- AgCu₂AsS₄ in I4̄2m: PBEsol ΔEf -0.20 eV per atom
- Fe₇CoN₂ in I4/mmm: rev-vdW-DF2 magnetization M 1.78 μB per atom
- H₄NBr phase III, uniaxially strained by +0.75% along [100]: B3LYP theoretical minimum direct band gap 5.890 eV
- SbTe in I4/mmm: PBEsol minimum optical phonon frequency ω_min at the Γ point (imaginary modes negative) 57.44 cm-1
- Ni₂AgSn in P6₃/mmc: LAK ΔEf 0.17 eV per atom
- cadmoselite (cadmium selenide), +1.6% isotropic strain within the (112̄0) plane: PET-OMAD-S (machine-learned potential) volume per atom 28.6 Å³/atom [measured: unstrained CdSe (P63mc): volume 28.05 Å³/atom (diffraction)]
- IrNiSi₄ in P4/mmm: PET-OMat-S (machine-learned potential) Voigt–Reuss–Hill shear modulus 41.32 GPa, polycrystalline Young's modulus (Hill) 114.2 GPa, second-order elastic constant C11 226.3 GPa, second-order elastic constant C12 103.2 GPa, second-order elastic constant C13 144.6 GPa, second-order elastic constant C33 214.5 GPa
- LuGaB₂O₆ in R3̄: mBJ CBM effective mass 0.60 m_e
- Ba₂Zn₃ in R3̄m: BEEF-vdW DOS within ~0.2 eV of EF 1.160 states/eV per atom
- ordered In₀.₅Ga₀.₂₅Al₀.₂₅Se in C2, biaxially strained by +4.5% in the (001) plane, cell otherwise fixed: r2SCAN strain energy 19.83 meV/atom, ⟨σ∥⟩ (tension positive) 2.298 GPa
- ferroelectric lithium tantalate, under 15 GPa pressure: r2SCANh theoretical energy gap 5.49 eV [measured: LiTaO3 (R3c) at ambient pressure: band gap 4.7 eV]
- Mo₃B₄ in Immm: r2SCAN (remark: without LO-TO splitting) maximum zone-center phonon frequency (no LO-TO splitting) 773 cm-1
- Cs₂NaInBr₄ in P2/m, in the Cs₂NaInI₄ lattice: r2SCAN minimum optical phonon frequency ω_min at the Γ point (imaginary modes negative) -59.31 cm-1, orientationally averaged electronic relative permittivity εr,∞ 2.718, static refractive index n(0) averaged over directions 1.649
- CsKScInCl₆ in R3: r2SCAN (remark: doubtful) orientationally averaged effective hole mass (harmonic average) 1.042 m_e
- CaAg in Cmcm: LDA DOS within ~0.2 eV of EF 0.570 states/eV per atom, avg. Fermi velocity vF 5.600 10⁵ m/s
- AuAlS2 in Pccm: r2SCAN+D3(BJ) CBM effective mass 0.34 m_e
- Ba₂Y₂O₅ in C2/m, under uniaxial strain of -4.5% in the [100] direction, other dimensions fixed: optB86b-vdW theoretical energy gap 2.77 eV
- chalcopyrite silver aluminum selenide in I4̄2d: PBEsol highest Gamma-point phonon wavenumber of the calculated cell 352.4 cm-1
- NiPdZn₁₀ in C2/m: HISS DOS within ~0.4 eV of EF 0.201 states/eV per atom
- TiTaAl₄ in Amm2: LDA ΔEf -0.36 eV per atom
- Mg4SnZnO6 in P-3m1: PBEsol transverse sound velocity vt of the polycrystalline aggregate 3.735 km/s, Debye temperature from elastic constants 569.4 K
- Cu₂TeBr₆ in R3̄, uniaxially strained by +1.2% along [11̄00]: HSE06+D3 (remark: doubtful: the cell may not be fully relaxed) a 6.908 angstrom, theoretical density 4.483 g cm⁻³, ⟨ε⊥⟩ -0.349 %
- face-centered cubic silver, uniaxially strained by -0.8% along [111]: AM05 in-plane ρ0 × λ (⊥ c) 8.395 10⁻¹⁶ Ω m², ρ0 × λ (∥ c) 8.327 10⁻¹⁶ Ω m², strain energy 0.505 meV/atom, axial stress under uniaxial loading (tensile positive) -1.207 GPa
- titanite-type CaGe₂O₅ in C2/c, uniaxially strained by -2% along [010]: LDA volume per atom 10.9 Å³/atom [measured: unstrained CaGe2O5 (P1): volume 11.28 Å³/atom (diffraction)]